HSE06 hybrid DFT run on griceite (FLi) finished: computed band gap Eg = 11.67 eV; vs experimental value: band gap = 13.6 eV (direct)
HSE06 hybrid DFT run on La12Cu5Si3BSe12S16 [P1] finished: computed band gap Eg = 2.47 eV
r2SCAN meta-GGA run on monoclinic HfLaO [P2_1/m] finished: computed band gap Eg = 0.00 eV
HSE06 hybrid DFT run on orthorhombic Ge2O6Si [Pbcn] finished: computed band gap Eg = 5.02 eV
r2SCAN meta-GGA run on tetragonal Al2Cr5Si [I4/mcm] finished: computed band gap Eg = 0.00 eV
DD-RSH-CAM run on ClKO3 phase II [R3m] finished: computed band gap Eg = 9.81 eV; vs experimental value: ClKO3 (P21/m): band gap = 8.0 eV (reflection and photoemission yield spectra)
r2SCAN meta-GGA run on hexagonal Ba3N4Zn3 [P-62m] finished: computed band gap Eg = 0.54 eV
HSE06 hybrid DFT run on trigonal Al2K24P6Sb6Si2Te [P-3] finished: computed band gap Eg = 0.86 eV
HSE06 hybrid DFT run on monoclinic AgAlAu6Zn2 [P2_1] finished: computed band gap Eg = 0.00 eV
HSE06 hybrid DFT run on barium monoferrite (BaFe2S4) finished: computed band gap Eg = 2.36 eV
HSE06 hybrid DFT run on MgAl2Se4 [R-3m] finished: computed band gap Eg = 2.05 eV
r2SCAN meta-GGA run on MnV11N6H2 [Imm2] finished: computed band gap Eg = 0.00 eV
r2SCAN meta-GGA run on Ba3La2Sb4 [P212121] finished: computed band gap Eg = 0.62 eV
r2SCAN meta-GGA run on reidite (ZrSiO4) [I41/a] finished: computed band gap Eg = 4.75 eV; vs experimental value: ZrSiO4 (amorphous): band gap = 6.0 eV
r2SCAN meta-GGA run on monoclinic FeGaMg [C2/m] finished: computed band gap Eg = 0.00 eV
r2SCAN meta-GGA run on tetragonal Fe2LiNbPSi [P4/nmm] finished: computed band gap Eg = 0.00 eV
HSE06+D3 run on monoclinic C6N4OSe4 [Cm] finished: computed band gap Eg = 1.31 eV
r2SCAN+U run on triclinic Fe21O40Ti9 [P1] finished: computed band gap Eg = 1.02 eV
HSE06 hybrid DFT run on tetragonal HNO3Si2 [I-42d] finished: computed band gap Eg = 6.03 eV
HSE06 hybrid DFT run on hexagonal Si2Sr [P6_3mc] finished: computed band gap Eg = 0.70 eV; vs experimental value: Si2Sr (P4332): band gap = 0.04 eV (polycrystal, electrical transport)
r2SCAN meta-GGA run on tetragonal B3K2Na3 [P-4m2] finished: computed band gap Eg = 0.00 eV
HSE06 hybrid DFT run on trigonal CFNSi2 [P3m1] finished: computed band gap Eg = 3.60 eV
HSE06 hybrid DFT run on colquiriite-type CaF6FeLi finished: computed band gap Eg = 5.42 eV
HSE06 hybrid DFT run on cubic antiperovskite Ca3OSn finished: computed band gap Eg = 0.37 eV
r2SCAN+rVV10 run on tetragonal Be2MgTe5Zn2 [I-42d] finished: computed band gap Eg = 2.41 eV
r2SCAN+U run on Ag3NiNbO5 [C2/m] finished: computed band gap Eg = 0.50 eV
r2SCAN meta-GGA run on triclinic La6Mg5O24Ti5 [P-1] finished: computed band gap Eg = 2.97 eV
r2SCAN meta-GGA run on monoclinic AsFePd [Pm] finished: computed band gap Eg = 0.00 eV
HSE06 hybrid DFT run on Zn3(PO4)2 [Aea2] finished: computed band gap Eg = 5.29 eV
HSE06 hybrid DFT run on tetragonal As16Si3 [I-42d] finished: computed band gap Eg = 2.54 eV
HSE06 hybrid DFT run on 6H-perovskite Ba3BiIr2O9 finished: computed band gap Eg = 0.65 eV
r2SCAN meta-GGA run on Ir2Zn3Sn5 [P-3m1] finished: computed band gap Eg = 0.00 eV